At the PBE+SOC level, cubic magnesium stannide (at 3 GPa) (remark: doubtful) shows an electronic density of states near the Fermi level (within about 0.2 eV) of 0.080 states/eV per atom. According to DFT (r2SCAN), tetragonal TiTa₂NbN₄ (No. 119) has an electronic density of states near the Fermi level (within about 0.2 eV) of 0.442 states/eV per atom. According to AM05, CaCu5-type LaCu₅ has an electronic density of states near the Fermi level (within about 0.2 eV) of 0.638 states/eV per atom. According to DFT (PBEsol), hexagonal lutetium (No. 194) (at 2 GPa) has an electronic density of states near the Fermi level (within about 0.2 eV) of 1.580 states/eV per atom, a Drude plasma energy ħω_p averaged over directions of 4.588 eV, a free-carrier plasma energy in the ab plane of 3.891 eV, a Drude ħω_p (c-axis component) of 5.733 eV, a direction-averaged ρλ of 9.058 10⁻¹⁶ Ω m² and an in-plane ρλ product of 12.91 10⁻¹⁶ Ω m². At the DFT (r2SCAN) level, cubic RuWMo₂ (No. 225) shows an electronic density of states near the Fermi level (within about 0.2 eV) of 1.131 states/eV per atom, an average vF of 4.033 10⁵ m/s, a Voigt–Reuss–Hill shear modulus of 103.8 GPa, a VRH Young's modulus of 278.3 GPa, a C11 of 405.9 GPa and a C12 of 233.0 GPa. At the revPBE level, tetragonal ZrTi₂HfN₄ (No. 99) (on the lattice of ZrTi2NbN4) shows an electronic density of states near the Fermi level (within about 0.2 eV) of 0.391 states/eV per atom. At the DFT (LDA) level, hexagonal vanadium phosphide (No. 194) (on the lattice of TiP) shows an electronic density of states near the Fermi level (within about 0.2 eV) of 1.114 states/eV per atom. At the WC level, tetragonal NbCu (No. 141) shows an electronic density of states near the Fermi level (within about 0.2 eV) of 1.092 states/eV per atom and an average vF of 2.872 10⁵ m/s. At the RPBE level, hexagonal strontium digallide (No. 191) shows an electronic density of states near the Fermi level (within about 0.2 eV) of 0.458 states/eV per atom and an average vF of 5.254 10⁵ m/s. At the LAK level, tetragonal lead diselenide (No. 136) shows an electronic density of states near the Fermi level (within about 0.2 eV) of 0.460 states/eV per atom. At the revPBE level, cubic AuGa₂ (No. 225) shows an electronic density of states near the Fermi level (within about 0.2 eV) of 0.333 states/eV per atom, an average vF of 11.31 10⁵ m/s, a Voigt–Reuss–Hill shear modulus of 16.73 GPa, a VRH Young's modulus of 46.33 GPa, a C11 of 80.59 GPa and a C12 of 60.11 GPa. According to DFT (PBEsol), molybdenum (at 2.5 GPa) has an electronic density of states near the Fermi level (within about 0.2 eV) of 0.618 states/eV per atom, an average vF of 8.052 10⁵ m/s, a Drude plasma energy ħω_p averaged over directions of 8.940 eV and a direction-averaged ρλ of 5.782 10⁻¹⁶ Ω m². As measured, Mo (Im-3m) has a product of resistivity and mean free path of 7.7 10⁻¹⁶ Ω m² (film, 295 K, by Fuchs' model, Fuchs-Sondheimer fit of resistivity against thickness). As measured, Mo (Im-3m) at ambient pressure has a plasma energy of 7.2 eV (295 K, Drude fit). At the DFT (PBE) level, trigonal Ge₂O (No. 164) shows an electronic density of states near the Fermi level (within about 0.2 eV) of 0.358 states/eV per atom and an average vF of 9.753 10⁵ m/s. According to DFT (PBEsol), tetragonal Al₂NP (No. 115) has an electronic density of states near the Fermi level (within about 0.2 eV) of 0.103 states/eV per atom, a Voigt–Reuss–Hill shear modulus of 59.36 GPa, a VRH Young's modulus of 153.7 GPa, a C11 of 196.8 GPa, a C12 of 80.70 GPa and a C13 of 101.7 GPa. According to LAK, Cd3SnSe4 (P4/mmm) has an electronic density of states near the Fermi level (within about 0.2 eV) of 0.103 states/eV per atom. At the DFT (PBE) level, cubic AuCu₂ (No. 227) shows an electronic density of states near the Fermi level (within about 0.2 eV) of 0.344 states/eV per atom. At the DFT (r2SCAN) level, VAlNAs (P3m1) shows an electronic density of states near the Fermi level (within about 0.2 eV) of 0.291 states/eV per atom, an average vF of 3.962 10⁵ m/s, a spin polarisation in the vicinity of the Fermi level of 65.50 % and a max. atomic spin moment ms of 1.737 Bohr magnetons. According to DFT (PBE), perovskite-type LuRh₃B has an electronic density of states near the Fermi level (within about 0.2 eV) of 0.704 states/eV per atom. At the DFT (r2SCAN) level, tetragonal NbRuRhAl (No. 99) shows an electronic density of states near the Fermi level (within about 0.2 eV) of 0.597 states/eV per atom, an average vF of 4.313 10⁵ m/s, a Drude plasma energy ħω_p averaged over directions of 4.848 eV, a free-carrier plasma energy in the ab plane of 5.043 eV, a Drude ħω_p (c-axis component) of 4.431 eV and a direction-averaged ρλ of 10.96 10⁻¹⁶ Ω m². According to DFT (r2SCAN), Os (P63/mmc) has an electronic density of states near the Fermi level (within about 0.2 eV) of 0.578 states/eV per atom and an average vF of 8.158 10⁵ m/s. At the optB86b-vdW level, fluorite-type PtIn₂ shows an electronic density of states near the Fermi level (within about 0.2 eV) of 0.388 states/eV per atom and an average vF of 11.12 10⁵ m/s. According to AM05, YPt5 (P6/mmm) has an electronic density of states near the Fermi level (within about 0.2 eV) of 0.680 states/eV per atom. According to DFT (r2SCAN), tetragonal NbSiAs (No. 129) has an electronic density of states near the Fermi level (within about 0.2 eV) of 0.184 states/eV per atom, a Drude plasma energy ħω_p averaged over directions of 2.141 eV, a free-carrier plasma energy in the ab plane of 2.205 eV, a Drude ħω_p (c-axis component) of 2.007 eV, a direction-averaged ρλ of 50.79 10⁻¹⁶ Ω m² and an in-plane ρλ product of 46.97 10⁻¹⁶ Ω m². At the DFT (PBEsol) level, orthorhombic niobium monocarbide (No. 63) (on the lattice of NbB) shows an electronic density of states near the Fermi level (within about 0.2 eV) of 0.557 states/eV per atom, an average vF of 5.739 10⁵ m/s, a Drude plasma energy ħω_p averaged over directions of 7.119 eV and a direction-averaged ρλ of 6.519 10⁻¹⁶ Ω m². According to RPBE, RuMo3N4 (P-6m2) has an electronic density of states near the Fermi level (within about 0.2 eV) of 0.530 states/eV per atom. According to DFT (PBEsol), β-MgPd3 (Pm-3m) has an electronic density of states near the Fermi level (within about 0.2 eV) of 1.000 states/eV per atom, a Voigt–Reuss–Hill shear modulus of 48.01 GPa, a VRH Young's modulus of 130.3 GPa, a C11 of 184.3 GPa, a C12 of 135.7 GPa and a C44 of 75.55 GPa. According to DFT (PBE), hexagonal MoC₂ (No. 191) (on the lattice of MoB2) has an electronic density of states near the Fermi level (within about 0.2 eV) of 0.720 states/eV per atom and an average vF of 5.872 10⁵ m/s. According to DFT (PBEsol), Al3N2Sb (P3m1) has an electronic density of states near the Fermi level (within about 0.2 eV) of 0.170 states/eV per atom, a Drude plasma energy ħω_p averaged over directions of 5.622 eV, a free-carrier plasma energy in the ab plane of 6.850 eV, a Drude ħω_p (c-axis component) of 0.989 eV, a direction-averaged ρλ of 22.97 10⁻¹⁶ Ω m² and an in-plane ρλ product of 16.18 10⁻¹⁶ Ω m². According to DFT (PBE), L10 AuCu (at 3 GPa) has an electronic density of states near the Fermi level (within about 0.2 eV) of 0.310 states/eV per atom and an average vF of 10.98 10⁵ m/s. At the DFT (LDA) level, C3Si5 (P-4m2) shows an electronic density of states near the Fermi level (within about 0.2 eV) of 0.206 states/eV per atom. According to DFT (r2SCAN), shandite-type Ni₃In₂S₂ has an electronic density of states near the Fermi level (within about 0.2 eV) of 0.411 states/eV per atom. At the optB88-vdW level, bcc tantalum (+1.5% biaxial strain in the (001) plane) shows an electronic density of states near the Fermi level (within about 0.2 eV) of 1.393 states/eV per atom, an average vF of 5.744 10⁵ m/s, a total energy per atom referenced to zero strain of 5.337 meV per atom and a ⟨σ∥⟩ (tension positive) of 3.055 GPa.